First-principles data

Within rev-vdW-DF2, Pt (at a pressure of 16 GPa) is found to have a volume of 14.7 Å³/atom. In experiments on Pt (Fm-3m) at ambient pressure, the volume is 15.08 Å³/atom (diffraction).

Hf1 S4 Sn1 (P-3m1, #164) (under biaxial strain of -1.2% in the (0001) plane) was studied in PET-OMat-S+D3(BJ) (machine-learned potential), where its volume equals 21.7 Å³/atom.

O4 Re3 (R-3m, #166) (at a pressure of 6 GPa) was studied in PBEsol, where its volume equals 10.1 Å³/atom.

A sheet of Sb4SSe3Te2 was studied in PBE0@PBE, where its ionization energy equals 5.68 eV.